First-principles data

rhombohedral potassium bismuth disulfide (KBiS2) (R-3m), (11-20) surface plane, 8.2 Å thick layer | r2SCAN | calculated band gap 2.38 eV [measured: bulk KBiS2 (R-3m): band gap 1.55 eV (powder, diffuse reflectance)]